| Crystal | Space group | System | experiment | Theory | Result |
|---|---|---|---|---|---|
| tetragonal bismuth oxyselenide (Bi₂O₂Se) | I4/mmm | +1% uniaxial strain along [001] | unstrained Bi2O2Se (I4/mmm): volume = 18.49 Å³/atom (diffraction) | PET-MAD-S 1.6 (machine-learned potential) | mean atomic volume 19 A^3/atom |
| tetragonal TiRhPtAl | I4̄m2 | on the lattice of TiCoPtAl | - | r2SCAN | ⟨v_F⟩ 3.540 10⁵ m/s |
| In2Al2PAs3 | R3m | - | - | HSE06 | computed lowest direct bandgap 1.495 eV |
| cubic VSn | P2₁3 | - | - | HSE06 | computed bandgap energy 0.0 eV |